First-principles data

Compound & Space group & Case & Theory & Result & lab value \\
\hline
Mo3Ir & Pm-3n & - & PBEsol & bulk elastic modulus 306 GPa & - \\
cubic actinium trihydride & Fm$\bar{3}$m & atoms: as cut, against: InP & G0W0 from r2SCAN & calculated electronic energy gap E$_g$ in the G0W0 approximation 1.82 eV & - \\
monoclinic Ba$_2$Zn$_2$(PO$_4$)$_2$(TeO$_3$) & P2$_1$/c & - & r2SCAN & net magnetization 0.00 μB/atom & - \\
Nd2NiRu & P21/m & (20-1) surface, no spin & r2SCAN & work function 2.81 eV & - \\
monoclinic Nb$_{18}$CrGa$_{11}$ & C2 & - & PBEsol & atomic volume 16.4 Å³ per atom & - \\
CsGaS$_2$-mC16 & - & - & r2SCAN+rVV10 & crystallographic density D$_x$ 3.67 g/cm³; energy relative to the most stable decomposition products 27 meV per atom; cohesive energy 3.73 eV per atom & - \\
spinel magnesium orthogermanate & - & neutral vacancy on the O sublattice, O-rich & r2SCAN & formation enthalpy 5.00 eV & - \\
LaOBr & P4/nmm & - & HSE06 & calculated smallest valence-to-conduction band separation at the same k-point 5.49 eV; calculated band gap including spin-orbit coupling 5.37 eV; crystallographic density D$_x$ 5.50 g/cm³; energy relative to the most stable decomposition products -142 meV per atom & optical gap = 5.35 eV (powder, diffuse reflectance edge), band gap = 5.35 eV (powder, diffuse reflectance), density = 6.11 g/cm³ (PbFCl type, X-ray density from lattice constants, X-ray diffraction) \\
(100)-oriented orthorhombic MgZn$_2$S$_3$ surface & Cmc2$_1$ & - & the study of adsorption in HSE06 (starting from r2SCAN's structures) & H adsorption energy (HSE06) 1.93 eV & - \\
rhombohedral ZnSn(BO$_3$)$_2$ & R$\bar{3}$ & - & r2SCAN & net magnetization 0.00 μB/atom & - \\
tetragonal In$_2$GeSe & I$\bar{4}$2d & - & HSE06 & calculated energy band gap 0.39 eV & - \\
Ca3Cu2Zn2P4 & P-3m1 & - & r2SCAN+rVV10 & net magnetization 0.00 μB/atom & - \\
trigonal AlThSbO$_6$ & P$\bar{3}$1c & - & HSE06 & calculated energy band gap 5.94 eV & - \\
rock-salt lead(II) telluride & Fm$\bar{3}$m & - & vdW-DF-cx & atomic volume 33.8 Å³ per atom & volume = 33.90 Å³/atom (diffraction) \\
tetragonal AgZn$_2$AlTe$_4$ & I$\bar{4}$2m & - & r2SCAN+rVV10, for its lowest face & specific surface energy 0.45 J m⁻²; E$_{vac}$ − E$_{VBM}$ for this surface 5.44 eV & - \\
monoclinic Dy$_3$Sc$_2$Te$_7$ & C2/m & - & r2SCAN & particle elongation (Gibbs–Wulff construction) 1.04; Wulff shape flatness 1.112; dominant facet family's share of the equilibrium crystal shape (ECS) area 37 %; weighted surface energy of the Wulff shape 0.45 J m⁻²; formation energy of a 5 nm nanoparticle -1.428 eV per atom; sphericity of the Wulff shape 0.90 & - \\